DFT results

Within revPBE+D3, BaSm2CuO5 in Pnma is found to have a formation energy of -2.60 eV per atom. zinc chromite (ZnCr2O4) in Fd-3m was studied in vdW-DF2 (remark: in its own antiferromagnetic order), where its magnetization M equals 0.00 μB/atom. Within PBE, BaCuTeF in P4/nmm is found to have a calculated lowest direct bandgap of 1.00 eV. Experimentally, BaCuTeF (P4/nmm) has a band gap of 2.3 eV. tetragonal CsPb2Br5 in I4/mcm was studied in r2SCAN, where its volume equals 35.3 A^3/atom. Within optB88-vdW, CrF2 in P21/c is found to have a formation energy of -2.41 eV per atom. As measured, CrF2 (P21/c) has a formation enthalpy of -181 kcal/mol (single crystal, 298 K). Within r2SCANh, cubic lutetium dihydride is found to have a volume of 10.4 A^3/atom. When it is measured, the volume is 10.62 Å³/atom (diffraction). 1T-vanadium diselenide was studied in HSE06, where its formation energy equals -0.90 eV per atom. spinel cobalt chromite in Fd-3m was studied in BEEF-vdW, where its spin contribution to the Co magnetic moment equals 2.31 Bohr magnetons and its spin contribution to the Cr magnetic moment equals 2.42 Bohr magnetons. Li3NiCoMnO6 in C2 was studied in LAK, where its formation energy equals -1.96 eV per atom. Within rVV10, manganese tetraboride (MnB4) in P21/c is found to have a volume of 7.3 A^3/atom. In experiments on MnB4 (C2/m), the volume is 7.33 Å³/atom (diffraction). triclinic silver dimolybdate was studied in r2SCAN0, where its static ε_r equals 14.7. Experimentally, Ag2Mo2O7 (P-1) has a static permittivity of 13.3 (ceramic, microwave frequency, sintered at 460 °C). Fe2P-type dinickel phosphide was studied in LDA, where its lattice parameter along the a axis equals 5.752 Å and its c-axis length equals 3.289 Å. In experiments on it, a = 5.85, c = 3.37 Å (Fe2P type). CsCl-type IrAl was studied in HSEsol, where its formation energy equals -1.17 eV per atom. In experiments on IrAl (Pm-3m), the formation enthalpy is -0.9613 eV/atom (powder, direct synthesis calorimetry). Within r2SCAN, paraelectric antimony sulfoiodide (remark: of the electrons alone, at long wavelengths) is found to have a RI of 2.86 and a birefringence magnitude of 1.01. In the lab, SbSI (phase not stated) shows a refractive index of 3.8 (single crystal, greatest principal value, typical value). Within vdW-DF3-opt2, LaFe4Sb12 in Im-3 is found to have a lattice parameter along the a axis of 9.137 Å. Experiment gives LaFe4Sb12 (Im-3) a = 9.139 Å. Within vdW-DF3-opt2, Cr2(SO4)3 in R-3 is found to have a spin contribution to the Cr magnetic moment of 2.36 Bohr magnetons. Within optB88-vdW, sigma-phase Ta2Al is found to have a formation energy of -0.23 eV per atom. In the lab, it shows a formation enthalpy of -0.118 eV/atom (298 K, Knudsen effusion mass spectrometry). aluminium oxychloride (AlOCl) in Pmmn was studied in r2SCAN0, where its lattice parameter along the a axis equals 3.132 Å, its b equals 3.597 Å and its c-axis length equals 8.076 Å. In experiments on it, a = 3.61, b = 3.62, c = 7.67 Å (diffraction, on the paper's own axes). Within r2SCAN+U+rVV10, 1T-vanadium(II) chloride is found to have a formation energy of -1.62 eV per atom. As measured, it has a formation enthalpy of -452 kJ/mol (298 K). L12 FePd3 in Pm-3m was studied in revPBE+D3, where its lattice parameter along the a axis equals 3.824 Å. Measurements on FePd3 (Pm-3m) find a = 3.854 Å (ordered AuCu3 type, 296 K, X-ray powder diffraction). ZnAl2O4 spinel in Fd-3m (on the r2SCAN structure) was studied in AFQMC, under hydrostatic pressure (remark: in a supercell of 14 atoms, carried to the infinite crystal by the RPA), where its incompressibility equals 226 GPa. In experiments on it, the bulk modulus is 207 GPa (gahnite, spinel, 298 K, isothermal, K' fixed at 4, high-pressure X-ray diffraction). Within PBE0, Ba3Ho2P4S16 in Pbcn is found to have a volume of 25.4 A^3/atom. Experiment gives it a volume of 24.58 Å³/atom (293 K, diffraction). hexagonal tungsten carbide was studied in AM05, where its elastic constant C33 equals 1000 GPa, its elastic constant C44 equals 327 GPa and its elastic constant C66 equals 247 GPa. Measurements on it find a C33 of 972 GPa (single crystal) and a C44 of 328 GPa (single crystal, ultrasonic pulse-echo). Within r2SCAN+D3, tolbachite (copper(II) chloride) is found to have a calculated lowest direct bandgap of 1.22 eV. Within r2SCAN, PdCrO2 delafossite is found to have a volume of 11.2 A^3/atom. SrGa2O4 in P21/c was studied in r2SCAN+D3 (remark: of the electrons alone, at long wavelengths), where its RI equals 1.78 and its birefringence magnitude equals 0.0389. Co2MnSn in Fm-3m was studied in PET-OMATPES (a learned potential that was trained on r2SCAN), at its own relaxed structure and not DFT's, where its volume equals 13.2 A^3/atom. Measurements on it find a volume of 13.57 Å³/atom (diffraction). LaIr3 in R-3m was studied in vdW-DF3-opt2, where its volume equals 18.5 A^3/atom. Within SCAN, hauerite (MnS2) in Pa-3 is found to have a spin contribution to the Mn magnetic moment of 4.27 Bohr magnetons. When MnS2 (Pa-3) is measured, the ordered moment is 5 μB (pyrite, for Mn). LaNi12B6 in Cmc21 was studied in rev-vdW-DF2, where its volume equals 10.3 A^3/atom. Measurements on it find a volume of 10.37 Å³/atom (diffraction). spinel cadmium indium sulfide (r²SCAN-relaxed geometry) was studied in r2SCAN0, where its calculated bandgap energy equals 3.22 eV. As measured, it has a band gap of 2.2 eV (spinel, 298 K, indirect). Within HSE06, chalcopyrite ZnGeP2 in I-42d is found to have a lattice parameter along the a axis of 5.469 Å and a c-axis length of 10.752 Å. As measured, it has a = 5.465 Å.